Task: estimate the RPBE result for NaSeH (Pbcm).
Answer: volume 22 Å³ per atom

Q: What does AM05 give for skutterudite iridium triantimonide (uniaxially strained by -0.8% along [111])?
A: The energy relative to the unstrained cell is 0.726 meV/atom and the uniaxial stress, positive in tension is -1.151 GPa.

Q: What does GGA-PBE give for TiWO5 (Pm) (lattice parameters set to HfWO5 values)?
A: The mean distance to the nearest neighbour is 1.865 Å and the mean distance from the Ti site to its 5 nearest neighbours is 2.018 Å.

Q: What does PBE+D3(BJ) give for TiWMo2Se6Te2 (Cm) (+1% equibiaxial strain in (100))?
A: The volume is 21 Å³ per atom.

Q: What does MACE-MPA-0 (machine-learned potential) give for V3PdZn8 (P4/mmm) (remark: not the ground state)?
A: The lowest optical phonon at the zone centre (negative if imaginary) is 81.29 cm⁻¹.

Task: estimate the optB88-vdW result for BiNbTe4 (Imma) (+0.5% equibiaxial strain in (010)).
Answer: volume 35 Å³ per atom

Q: What does GGA-PBEsol give for La2ScAlO6 (I4/m)?
A: The lowest optical phonon at the zone centre (negative if imaginary) is -100.5 cm⁻¹, the mean electronic relative permittivity is 5.042, the long-wavelength refractive index (mean over directions) is 2.245 and the birefringence (extraordinary less ordinary index) is 0.098.

Experimentally, AlP (F-43m) has a bulk modulus of 95 GPa.
Q: What does GFN1-xTB (tight binding) give for 2H-aluminum monophosphide?
A: The bulk modulus is 69 GPa.

Task: estimate the GGA-PBEsol result for Nb3AlC2 (P63/mmc).
Answer: computed band gap 0.0 eV

Task: estimate the LDA result for CsKS (F-43m).
Answer: bulk modulus 20 GPa

Experimentally, Co2GeO4 (Fd-3m) has an optical gap of 3.16 eV (at an unstated temperature, by diffuse reflectance spectroscopy).
Task: estimate the GGA-PBEsol result for spinel cobalt orthogermanate.
Answer: computed band gap 0.0 eV

Q: What does LDA give for ZrSnSe4 (P-4m2) (at a pressure of 1 GPa)?
A: The volume is 24 Å³ per atom.

Q: What does r²SCAN give for an ultrathin sheet of gallium monotelluride (GaTe)?
A: The electron affinity is 3.7 eV.

Q: What does GGA-PBE give for Sb2AlAs3 (P3m1) (on the lattice of In2AlAs3)?
A: The mean distance to the nearest neighbour is 2.709 Å and the mean distance from the Sb site to its 4 nearest neighbours is 2.822 Å.

Q: What does HSE give for Sc2AlN3 (P-3m1) (uniaxially strained by +2% along [11-20])?
A: The computed smallest direct gap is 2.474 eV.

Task: estimate the GGA-PBE result for PdAuIn8 (C222).
Answer: density 8.018 g/cm³, mean distance to the nearest neighbour 2.828 Å, lattice constant a 6.489 Å, lattice constant b 11.97 Å, lattice constant c 6.515 Å and mean distance from the In site to its 4 nearest neighbours 2.991 Å

Q: What does RPBE give for Sc3LaO6 (R3)?
A: The shear modulus (Hill average) is 65.91 GPa, the Young's modulus (Hill average) is 170.3 GPa, the elastic constant C11 is 258.7 GPa, the elastic constant C12 is 115.6 GPa and the elastic constant C13 is 79.73 GPa.

Q: What does PET-OMAD-S (machine-learned potential) give for GaInSb2 (Ima2)?
A: The shear modulus (Hill average) is 22.78 GPa, the Young's modulus (Hill average) is 58.14 GPa, the highest zone-centre vibration of the computed cell is 200.6 cm⁻¹, the energy relative to the P-4m2 order is 3.030 meV/atom, the Poisson's ratio (Hill average) is 0.276 and the Vickers hardness (empirical estimate) is 3.440 GPa.

Q: What does GGA-PBEsol give for Au4Ag5Sn3 (P3m1) (-2.4% equibiaxial strain in (0001))?
A: The lattice constant a is 4.601 Å, the lattice constant c is 11.88 Å, the density is 12.83 g/cm³, the mean distance to the nearest neighbour is 2.815 Å, the shortest distance from Au to its first shell of neighbours is 2.795 Å and the longest distance from Au to its first shell of neighbours is 3.376 Å.

Task: estimate the GGA-PBEsol result for Pb2HgH6 (I4/mmm).
Answer: formation energy 0.4 eV per atom

Task: estimate the r²SCAN result for Ga2Al2SiO8 (Cm) (biaxially strained by +1.5% in the (001) plane, cell otherwise fixed).
Answer: electron effective mass 0.37 electron masses

Q: What does GFN1-xTB (tight binding) give for GeSi4C5 (R3m)?
A: The hole mass (harmonic mean over directions) is 0.850 m_e.

Task: estimate the r²SCAN result for InSbSe3 (R3m).
Answer: hole mass (harmonic mean over directions) 0.410 m_e

Q: What does PBEsol+D3(BJ)-ATM give for zirconium titanate (ZrTiO4) (I-4m2) (biaxially strained by +2% in the (001) plane, cell otherwise fixed)?
A: The electron effective mass is 0.74 electron masses.

Q: What does WC give for an ultrathin sheet of ZrPtS2Se2?
A: The computed smallest direct gap is 1.043 eV.

Q: What does rev-vdW-DF2 give for an ultrathin sheet of WMoS2Se2?
A: The ionization energy is 5.6 eV.

Q: What does GGA-PBEsol give for SiO2 (I-4m2) (-1.5% biaxial strain in the (100) plane) (remark: doubtful)?
A: The hole mass (harmonic mean over directions) is 1.931 m_e.

Q: What does LDA give for Rb5Cl4I (P4/mmm) (lattice parameters set to Cs5Cl4I values)?
A: The computed smallest direct gap is 3.129 eV.

Q: What does rev-vdW-DF2 give for an ultrathin sheet of SnGeSb4Te8 (+1% uniaxial strain along the shortest lattice vector)?
A: The hole mass (harmonic mean over directions) is 0.414 m_e.

In experiments on Ga2O3 (C2/m), the formation enthalpy is -1080 kJ/mol (298 K).
Task: estimate the SevenNet-l3i5 (machine-learned potential) result for monoclinic gallium sesquioxide.
Answer: formation energy -1.8 eV per atom

Q: What does LAK give for AlCu2InO4 (P2/m) (remark: doubtful: it includes the strain energy of another functional's geometry)?
A: The formation energy is -1.9 eV per atom.

Q: What does rSCAN give for MoIr (P-3m1)?
A: The density of states within about 0.2 eV of the Fermi level is 0.879 states/eV per atom.